Calculated properties

Compound  Space group  Case  Theory  Remark  Result  measured
cubic LaIn3(111) surface  Pm-3m  film thickness 8.1 Å  PBE  -  computed E_gap 0.0 eV  bulk LaIn3 (AuCu3 type, Pm-3m): band gap = 0 eV (a metal, no gap)
rhombohedral Zr5C2N3  R-3m  Hf_Zr (next to 6 N), 20% Hf-doped  PBE  -  electronic density of states near the Fermi level (within about 0.4 eV) 0.249 states/eV per atom  -
hexagonal Tl2VCS  P-6m2  Pb_Tl, 25% Pb-doped  PBE  -  average nearest-neighbor distance at the 4-coordinate dopant site 2.975 angstrom; volume change per atom -0.233 %  -
trigonal HfMoN2  P3m1  -  r2SCAN  -  electronic density of states near the Fermi level (within about 0.4 eV) 0.517 states/eV per atom  -
monoclinic Ge7C(010) surface  Cm  film thickness 9.5 Å  SevenNet-l3i5 (machine-learned potential)  -  surface energy per unit area 0.6 J/m^2  -
Na2SiO3  Cmc21  -  PBEsol  -  unit cell dimension a 10.55 angstrom; unit-cell edge length b 6.097 angstrom; unit cell dimension c 4.819 angstrom; density ρ 2.616 g/cm³; avg. NN distance r_NN 1.851 angstrom; average distance d_avg from Si to the 4 nearest atoms 1.650 angstrom  a = 10.43, b = 6.02, c = 4.81 Å (diffraction, on the paper's own axes), density = 2.614 g/cm³
orthorhombic AgCuO4(110) surface  Imma  film thickness 6.1 Å  PBEsol  -  computed E_gap 0.0 eV  -
orthorhombic TiCuAl2(100) surface  Imm2  film thickness 5.5 Å  PBE  -  avg. NN distance r_NN 2.579 angstrom; height difference between the highest and lowest nuclei in the film 4.706 angstrom; shortest nearest-neighbor distance 2.563 angstrom  -
LiBSe2  P3m1  (11-20) surface, 5.3 Å film  LDA  -  avg. NN distance r_NN 2.065 angstrom; height difference between the highest and lowest nuclei in the film 4.575 angstrom; shortest nearest-neighbor distance 1.870 angstrom  -
trigonal Ga3AsSb2  P3m1  Sn_Sb (site 1 of 2), biaxial ε_∥ = +3% in (0001) ({111} in cubic indices), 1/8 substitution  PET-OMAD-S (machine-learned potential)  -  ΔE_sub 0.7 eV  -
ScHO2  Cmc21  N substituting for O (3-fold site), 6.25% N  r²SCAN+D3(BJ)  doubtful: the cells may differ in a second way, such as a distortion that only some of them made, so their differences needn't come from the stated change  largest on-site spin moment 0.534 Bohr magnetons  -
wolframite InTaO4(001) surface  -  film thickness 5.2 Å  r2SCAN  -  E_vac − E_VBM 7.2 eV  -
tetragonal CuO(101) surface  P42/mmc  film thickness 5.1 Å  PBE  -  avg. NN distance r_NN 1.860 angstrom; height difference between the highest and lowest nuclei in the film 3.595 angstrom; shortest nearest-neighbor distance 1.834 angstrom  -
MnP-type NiSi  Pnma  (001) surface, 11.2 Å film  PBE  -  electronic density of states near the Fermi level (within about 0.2 eV) 0.390 states/eV per atom  -
rhombohedral Al2NP(11-20) surface  R3m  film thickness 5.2 Å  PBE  -  computed E_gap 0.9 eV  -
orthorhombic SnPb2SiCGe3(010) surface  Amm2  film thickness 12.4 Å  PBEsol  -  surface energy per unit area 0.8 J/m^2  -
VSnO4  Cmmm  (100) surface, 13.0 Å film  PW91  -  total magnetic moment per atom 0.2 μ_B/atom  -
orthorhombic IrPtGeSi(100) surface  Pmn21  film thickness 5.4 Å  vdW-DF2  -  electron work function 4.8 eV  -
Sn4Se5S3  -  two-dimensional crystal  PBE0@PBE  -  computed E_gap 2.2 eV  -
trigonal ScInN2  P-3m1  neutral V_Sc (site 1 of 2), supercell size: 36 atoms, reference: pure elements  MACE-MPA-0 (machine-learned potential)  -  energy of formation 6.2 eV  -
HfTiSi4  Amm2  Zr substituting for Hf, 1 in 9  PET-OMat-S (machine-learned potential)  -  ΔE_sub -0.3 eV  -
orthorhombic SnSi7  Cmm2  -  HSEsol  -  computed widest DOS gap near the Fermi level E_F 0.642 eV; computed HOMO-LUMO energy gap ΔE_HL 0.642 eV  -
monoclinic In5GaSbPAs4  Pm  -  PBE  -  mean atomic volume 29 A^3/atom  -
rhombohedral In4AlPAs4(11-20) surface  R3m  film thickness 8.6 Å  PBE  -  E_vac − E_VBM 5.1 eV  -
monoclinic CoAsP(100) surface  P21  film thickness 10.4 Å  PBE  -  electron work function 4.9 eV  -
CdI2-type PtSe2  -  Cl_Se, sublattice concentration 1/18  PBE+D3(BJ)  -  ΔE_sub 0.5 eV  -
tetragonal Na2Li2Ba3SrH12  P-4m2  Pb_Li, sublattice concentration 1/4  PBE+D3(BJ)  doubtful: it includes the strain energy of another functional's geometry  ΔE_sub 4.6 eV  -
trigonal Pt4NiSi5  P3m1  -  SevenNet-0 (machine-learned potential)  -  formation energy from the elements -0.5 eV atom⁻¹  -
orthorhombic Mg6GaSb  Pmm2  neutral V_Mg (site 4 of 4), 32 atoms per supercell  PBE  -  electronic density of states near the Fermi level (within about 0.4 eV) 0.438 states/eV per atom  -
MgCdZn2S4  P3m1  (11-20) surface, 9.8 Å film  revPBE  -  E_vac − E_VBM 5.9 eV  -
rhombohedral InGaSeTe  R3m  two-dimensional crystal, 2-layer  PBE+D3(BJ)  doubtful  conduction band minimum below the vacuum level 3.8 eV  -
A15 Nb3Al  Pm-3n  W_Nb, sublattice concentration 1/24  r2SCAN  -  electronic density of states near the Fermi level (within about 0.4 eV) 1.156 states/eV per atom  -